Computed values

Compound & Space group & Case & Method & Remark & Result & observed \\
\hline
tetragonal Ba$_{5}$SrLa$_{2}$Cd$_{8}$ & No. 139 & - & PET-MAD-S 1.6 (machine-learned potential) & - & Voigt–Reuss–Hill shear modulus 14.47 GPa; E$_{Hill}$ 37.30 GPa; elastic stiffness coefficient c$_{11}$ 51.00 GPa; elastic stiffness coefficient c$_{12}$ 13.20 GPa; elastic stiffness coefficient c$_{13}$ 23.26 GPa; elastic stiffness coefficient c$_{33}$ 43.00 GPa & - \\
Ag5Pt2 & I4/mmm & - & r2SCAN meta-GGA & - & volume per atom 17 Å³ per atom & - \\
rhombohedral Li$_{2}$SiSeO$_{6}$ & No. 146 & - & r2SCAN meta-GGA & - & hole effective mass m$_{h}$* harmonically averaged over directions 2.971 m_e; Voigt–Reuss–Hill shear modulus 60.98 GPa; E$_{Hill}$ 154.7 GPa; elastic stiffness coefficient c$_{11}$ 363.7 GPa; elastic stiffness coefficient c$_{12}$ 117.2 GPa & - \\
tetragonal TeO$_{2}$ & No. 113 & - & QSGW & - & calculated energy band gap 5.1 eV & TeO2 (P41212): optical gap = 3.69 eV (from a Tauc plot for an indirect gap, at room temperature, by diffuse reflectance, on a powder) \\
Al4InGaP4As2 & Cm & +1.5% uniaxial strain along [001] & r2SCAN meta-GGA & - & largest Al–ligand distance in the first coordination shell 2.491 Å; mean ε$_{trans}$ -0.360 % & - \\
triclinic C$_{10}$H$_{10}$FeN$_{4}$O$_{10}$ & No. 2 & - & r2SCAN+rVV10 & - & unit-cell edge length a 4.801 Å; cell parameter along the b axis 6.405 Å; unit-cell parameter c 12.14 Å; ρ 1.979 g/cc; average nearest-neighbour interatomic distance 1.175 Å; distance from nitrogen to the closest atom in its first coordination shell 1.029 Å & a = 4.929, b = 6.426, c = 12.281 Å (single crystal, 298 K, single-crystal X-ray diffraction, on the paper's own axes) \\
rhombohedral ordered Sn$_{0.5}$Si$_{1.5}$O$_{3}$ & No. 146 & ordered, space group R3, 46% unlike pairs & r2SCAN+rVV10 & - & volume per atom 13 Å³ per atom & - \\
ZrTiS4 & I-4 & - & GLLB-SC & - & calculated smallest direct gap 3.218 eV & - \\
orthorhombic TiRh$_{2}$B$_{4}$ & No. 71 & - & DFT (PBEsol) & - & ρ 7.700 g/cc; average nearest-neighbour interatomic distance 1.988 Å; unit-cell edge length a 3.077 Å; cell parameter along the b axis 3.253 Å; unit-cell parameter c 12.80 Å; average Rh-site bond length (7 nearest neighbors) 2.251 Å & - \\
rhombohedral ZnAl$_{4}$Sb$_{4}$S & No. 160 & - & rSCAN & - & electron effective mass m* 0.18 m_e & - \\
rhombohedral NaLiTa$_{2}$O$_{6}$ & No. 146 & ordered, space group R3, 50% unlike pairs & HISS & - & calculated energy band gap 4.1 eV & - \\
tetragonal Rb$_{2}$Sc$_{2}$Bi$_{2}$S & No. 139 & - & DFT (PBEsol) & - & heat of formation -1.0 eV atom⁻¹ & - \\
stannite-type Cu$_{2}$ZnGeSe$_{4}$ & - & +2% [110] uniaxial strain & HISS+SOC & - & calculated energy band gap 1.3 eV & unstrained Cu2ZnGeSe4 (I-4): band gap = 1.38 eV (powder, diffuse reflectance) \\
tetragonal UPSe & No. 129 & +2.4% [001] uniaxial strain & HSE06 hybrid DFT & - & calculated energy band gap 0.0 eV & - \\
tetragonal Zr$_{4}$N$_{2}$O$_{5}$ & No. 108 & ε$_{biax}$ = +2% in the (110) plane & MACE-MPA-0+D3(BJ) (machine-learned potential) & - & E(ε) − E(0) 10.38 meV atom⁻¹; average in-plane normal stress (+ tensile, − compressive) 6.706 GPa & - \\
hexagonal SrAgAl & No. 189 & - & r2SCAN meta-GGA & - & heat of formation -0.3 eV atom⁻¹ & - \\
rhombohedral ordered PbS$_{0.5}$Se$_{0.5}$ & No. 166 & - & r2SCAN meta-GGA & - & volume per atom 28 Å³ per atom & - \\
orthorhombic Na$_{2}$SeO$_{4}$ & No. 63 & - & DFT (PBEsol) & - & hole effective mass m$_{h}$* harmonically averaged over directions 3.245 m_e & - \\
tetragonal Ca$_{3}$PBrCl$_{2}$ & No. 123 & - & r2SCANh & - & calculated smallest direct gap 2.647 eV & - \\
cubic HfMn$_{4}$Zn & No. 216 & - & PBEsol+DMFT & - & largest long-lived d-shell local moment in the paramagnetic state 0.739 Bohr magnetons; maximum instantaneous local moment of a d shell 2.165 Bohr magnetons; effective mass enhancement 1.875 & - \\
monoclinic Zr$_{2}$CoGe$_{2}$ & No. 12 & - & MACE-MPA-0 (machine-learned potential) & - & Voigt–Reuss–Hill shear modulus 79.66 GPa; E$_{Hill}$ 201.1 GPa; Poisson's ratio from the Hill-averaged bulk and shear moduli 0.263; longitudinal acoustic velocity (polycrystalline average) 5.728 km/s; polycrystalline shear wave velocity 3.250 km/s; Debye temperature Θ$_{D}$ from the average sound velocity 418.2 K & - \\
rhombohedral Ag$_{3}$GeF$_{7}$ & No. 160 & - & BEEF-vdW & doubtful: it includes the strain energy of another functional's geometry & heat of formation -1.6 eV atom⁻¹ & - \\
monoclinic C$_{4}$H$_{2}$N$_{4}$S$_{4}$ & No. 15 & external pressure of 6 GPa & rVV10 & - & volume per atom 12 Å³ per atom & C4H2N4S4 (C2/c) at ambient pressure: volume = 15.05 Å³/atom (291 K, diffraction) \\
rhombohedral KLa$_{2}$NbO$_{6}$ & No. 146 & - & MACE-MPA-0 (machine-learned potential) & - & lowest zone-center optical phonon frequency (negative if imaginary) 82.50 1/cm & - \\